scheelite-type LuVO₄ / HSE / theoretical least direct gap: 4.18 eV; vs experiment: LuVO4 (I41/amd): band gap = 3.8 eV (single crystal)
Tl2Hg3Se4 (C2/c) / HSE / theoretical least direct gap: 1.91 eV / theoretical band gap with spin-orbit coupling: 1.75 eV; vs experiment: optical gap = 1.57 eV (at an unstated temperature)